First-principles data

Compound & System & experiment & Method & Lattice constant a [Å] & Lattice constant b [Å] & Lattice constant c [Å] & Density [g/cm³] & Mean distance to the nearest neighbour [Å] & Shortest distance from O to its first shell of neighbours [Å] \\
\hline
monoclinic Nb12O29 & (100) biaxial strain, ε = +1.6% & Nb12O29 (C2/m): a = 20.717 Å (diffraction, on the paper's own axes) & r²SCAN & 20.69 & 3.877 & 16.02 & 4.477 & 1.874 & 1.755 \\